Calculated properties

At the GFN1-xTB (tight binding) level, trigonal AgCuCl2 (#156) (6 GPa) (remark: without LO-TO splitting) shows a highest-frequency Γ mode without LO–TO splitting of 325 1/cm.
According to DFT (PBEsol), alpha-cristobalite silicon dioxide ([110]–[001] shear strain: +1.5%) (remark: without LO-TO splitting) has a highest-frequency Γ mode without LO–TO splitting of 1177 1/cm. In the lab, unstrained SiO2 (P41212) shows a highest zone-centre phonon of 1196 cm⁻¹ (powder, infrared spectroscopy).
At the MACE-MPA-0+D3(BJ) (machine-learned potential) level, tetragonal yttrium tantalate (YTaO4) (#115) (remark: without LO-TO splitting) shows a highest-frequency Γ mode without LO–TO splitting of 672 1/cm. As measured, YTaO4 (C2/c) has a highest zone-centre phonon of 825 cm⁻¹ (powder, Raman at room temperature).
At the DFT-LDA level, trigonal TiSnS4 (#164) (remark: without LO-TO splitting) shows a highest-frequency Γ mode without LO–TO splitting of 377 1/cm.
At the SevenNet-l3i5 (machine-learned potential) level, rhombohedral ordered In0.5Al0.5As0.5Sb0.5 (#160) (remark: without LO-TO splitting) shows a highest-frequency Γ mode without LO–TO splitting of 328 1/cm.
According to MACE-MPA-0 (machine-learned potential), tetragonal ScSi2TaO8 (#119) (remark: without LO-TO splitting) has a highest-frequency Γ mode without LO–TO splitting of 998 1/cm.
At the DFT-LDA level, BN (P-6m2) (remark: without LO-TO splitting) shows a highest-frequency Γ mode without LO–TO splitting of 1397 1/cm. As measured, BN (hexagonal, AA' stacking, P63/mmc) has a highest zone-centre phonon of 1366 cm⁻¹ (Raman spectroscopy).
According to MACE-MPA-0 (machine-learned potential), chalcopyrite copper gallium selenide (-1% strain applied along the [110] axis) (remark: without LO-TO splitting) has a highest-frequency Γ mode without LO–TO splitting of 225 1/cm. As measured, unstrained CuGaSe2 (chalcopyrite, I-42d) has a highest zone-centre phonon of 273 cm⁻¹ (single crystal, E mode, Raman).
According to PET-OMat-S (machine-learned potential), YbMg2Sb2 (P-3m1) (remark: doubtful: it relaxed to a cell whose proportions differ from the given one's by over 8%; without LO-TO splitting) has a highest-frequency Γ mode without LO–TO splitting of 222 1/cm.
According to GFN1-xTB (tight binding), tetragonal ordered Si0.5Ge0.5 (#119) (remark: without LO-TO splitting) has a highest-frequency Γ mode without LO–TO splitting of 433 1/cm. In experiments on Si0.5Ge0.5 (diamond-type random alloy, Fd-3m), the highest zone-centre phonon is 490 cm⁻¹ (film, 300 K, Raman scattering).
At the DFT (PBEsol) level, an atomically thin sheet of gallium(II) sulfide (GaS) (remark: without LO-TO splitting) shows a highest-frequency Γ mode without LO–TO splitting of 371 1/cm.
According to MACE-MPA-0 (machine-learned potential), tetragonal ordered Al0.5Ga0.5 (#123) (8 GPa) (remark: without LO-TO splitting) has a highest-frequency Γ mode without LO–TO splitting of 286 1/cm.